DFT results

rigid-ion Morse (force field) run on baddeleyite (ZrO₂) finished: atomic volume = 12 Å³ per atom [lab value: volume 11.73 Å³/atom (298 K, diffraction)]
DFT-PBE run on MoNiSi, (110) thin film, ~10 Å thick, indexed on the ordered crystal's axes finished: work function = 4.8 eV